Simulation summary

When Al2Ta (P6/mmm) is calculated with DFT (PBE), the calculated Eg is 0.00 eV. We ran DFT (PBEsol) on BeSeTeZn (R3m) ((0001) in-plane biaxial strain of -3%) and found that its calculated Eg is 1.48 eV. When AlCu2Ru (F-43m) is calculated with DFT-LDA, the calculated Eg is 0.00 eV. When chalcopyrite-type N2NaP is calculated with DFT (PBE), the calculated Eg is 4.72 eV. When B3 beryllium telluride (uniaxial strain ∥ [111]: -0.5%) is calculated with GW (G0W0 from PBEsol), the calculated Eg is 2.65 eV. In the lab, unstrained BeTe (zincblende, F-43m) shows a band gap of 2.7 eV. When AlB2-type hafnium diboride (P6/mmm) (at 10 GPa) is calculated with r2SCAN meta-GGA, the calculated Eg is 0.00 eV. In experiments on HfB2 (P6/mmm) at ambient pressure, the band gap is 0 eV (a metal, no gap). When Al2RuTi (F-43m) is calculated with DFT-LDA, the calculated Eg is 0.45 eV. We ran GW (G0W0 from PBE) on CuAu-ordered Ga0.5Al0.5N ((001) in-plane biaxial strain of +1.6%) and found that its calculated Eg is 4.23 eV. When rock-salt strontium selenide ((001) in-plane biaxial strain of -3%) is calculated with optB88-vdW, the calculated Eg is 2.02 eV. In experiments on unstrained SrSe (NaCl structure, Fm-3m), the band gap is 3.81 eV (2 K, indirect, X-Gamma). When ordered Sc0.5Al0.5N (P4/nmm) (+2.4% biaxial strain parallel to (001), zero out-of-plane strain) is calculated with DFT (PBE), the calculated Eg is 0.32 eV. We ran HSE06@PBE on zinc-blende ZnSe and found that its calculated Eg is 2.37 eV. Measurements on it find a band gap of 2.58 eV (298 K, direct). When beryllium chloride (P3_121) is calculated with DFT (PBE), the calculated Eg is 6.46 eV.